With DFT (LDA), we obtain for tetragonal Cu$_2$IBr (#115) a calculated band gap of 0.41 eV. Calculations on a Ga atom occupying a Zn lattice site (Ga$_\text{Zn}$) in tetragonal Ni-Zn-Al compound NiZnAl$_4$ (#97) (1 of 4 replaced) with optB88-vdW (remark: doubtful: it includes the strain energy of another functional's geometry) yield a substitution energy of 0.13 eV. Calculations on the (010) surface of Fe5Ni (Cmmm) (6.0 Å film) with SevenNet-l3i5 (machine-learned potential) yield a surface energy of 2.44 J/m². With DFT-r2SCAN, we obtain for the (110) surface of CdSe (Fm-3m) (4.0 Å film) an electron affinity of 4.16 eV. Measurements on CdSe (wurtzite, P63mc) find an electron affinity of 4.95 eV (300 K). Calculations on tetragonal hafnium titanium carbide (HfTiC$_2$) (#123) with WC yield a density of states within about 0.4 eV of the Fermi level of 0.156 states/eV per atom. With MACE-MPA-0 (machine-learned potential), we obtain for a MnP-type ZrTe(100) slab (7.4 Å thick) a surface energy of 0.85 J/m². Calculations on the (11$\bar{2}$0) surface of hexagonal hafnium tantalum nitride (HfTaN$_2$) (#187) (9.1 Å thick) with DFT-PBE yield a work function of 4.10 eV. With DFT-PBE, we obtain for the (100) surface of orthorhombic titanium niobium silicide (TiNbSi$_2$) (#71) (3.6 Å thick) a mean distance to the nearest neighbour of 2.541 Å, a distance between the film's outermost nuclei of 1.934 Å and a shortest distance between two atoms of 2.532 Å. Calculations on the (11-20) surface of CdZnTe2 (R3m) (6.8 Å film) with PBEsol+D3(BJ) yield a calculated band gap of 1.52 eV. With DFT-PBEsol, we obtain for the (100) surface of ScVAlAs (Pmn21) (5.6 Å film) a work function of 3.74 eV. With DFT (LDA), we obtain for monoclinic Cs$_2$Hg$_2$Sb$_2$Se$_3$S$_3$ (#8) (remark: doubtful: the cell and its end members may not have kept one structure) an energy of mixing from CsHgSbSe3 and CsHgSbS3 in the Cmc21 structure of 13.53 meV/atom. Calculations on the (001) surface of monoclinic cadmium tin oxide (CdSnO$_3$) (#12) (14.4 Å thick) with DFT-PBEsol yield a calculated band gap of 0.79 eV. As measured, bulk CdSnO3 (Pnma) has a band gap of 3.0 eV (powder). Calculations on an orthorhombic PtNiGeSi(010) slab (#26) (5.9 Å thick) with DFT-PBEsol yield a work function of 4.80 eV. Calculations on a trigonal Ni-Zn-Sn compound NiZnSn$_2$(10$\bar{1}$0) slab (#164) (10.8 Å thick) with DFT (LDA) yield a work function of 4.54 eV. With TPSS, we obtain for a neutral C-on-Ge antisite defect (C$_\text{Ge}$) (site 3 of 7) in trigonal Ge$_7$C (#156) (C-rich environment, 32 atoms per supercell) (remark: doubtful: it includes the strain energy of another functional's geometry) a formation energy of 1.85 eV. With PET-OMat-S (machine-learned potential), we obtain for trigonal Al$_4$GaB$_7$N$_{12}$ (#156) a formation energy of -0.91 eV per atom. With DFT (LDA), we obtain for CuSe2 (Pnnm) a volume of 18.6 Å³ per atom. Experimentally, it has a volume of 19.43 Å³/atom (diffraction). With DFT-PBE, we obtain for Na2AlInSi4O12 (C2) a hole mass (harmonic mean over directions) of 2.729 m_e, a shear modulus (Hill average) of 60.67 GPa, a Young's modulus (Hill average) of 152.7 GPa, a highest zone-centre vibration of the computed cell of 1015 cm⁻¹, an energy of mixing from NaInSi2O6 and NaAlSi2O6 in the C2/c structure of 10.15 meV/atom and a Poisson's ratio (Hill average) of 0.259. Calculations on a Si atom occupying a P lattice site (Si$_\text{P}$) in orthorhombic Ta$_2$AsP (#44) (1 of 9 replaced) with DFT-r2SCAN (remark: doubtful: it includes the strain energy of another functional's geometry) yield a substitution energy of 1.51 eV. With DFT (LDA), we obtain for the (100) surface of tetragonal lanthanum nickel germanide (LaNi$_2$Ge$_2$) (#139) (4.2 Å thick) (remark: doubtful: it includes the strain energy of another functional's geometry) a surface energy of 1.48 J/m². With DFT-PBE, we obtain for trigonal B$_6$N$_3$AsP$_2$ (#157) a formation energy of -0.11 eV per atom. Calculations on monoclinic gadolinium lutetium scandium oxide (Gd$_2$LuScO$_6$) (#14) with SevenNet-l3i5 (machine-learned potential) yield a shear modulus (Hill average) of 69.15 GPa, a Young's modulus (Hill average) of 180.2 GPa, a highest zone-centre vibration of the computed cell of 625.8 cm⁻¹, an energy of mixing from GdScO3 and GdLuO3 in the Pnma structure of 4.469 meV/atom, a Poisson's ratio (Hill average) of 0.303 and a longitudinal speed of sound in a polycrystal of 5.581 km/s. Calculations on monoclinic BaSrHfZrO$_6$ (#10) with DFT-r2SCAN (remark: doubtful: the cell and its end members may not have kept one structure) yield an energy of mixing from BaSrZr2O6 and BaSrHf2O6 in the Cmmm structure of 0.309 meV/atom. Calculations on an Al atom occupying a Si lattice site (Al$_\text{Si}$) in rhombohedral ZnSiN$_2$ (#160) (ε$_{biaxial}$ = -1.6%, strain plane (0001) in the ordered-cell basis, doping level 1/7) with DFT-PBE yield a lattice constant a of 3.040 Å, a lattice constant c of 15.85 Å, a mean distance from the doped site to its nearest neighbour of 1.797 Å and a change in volume per atom of 0.286 %.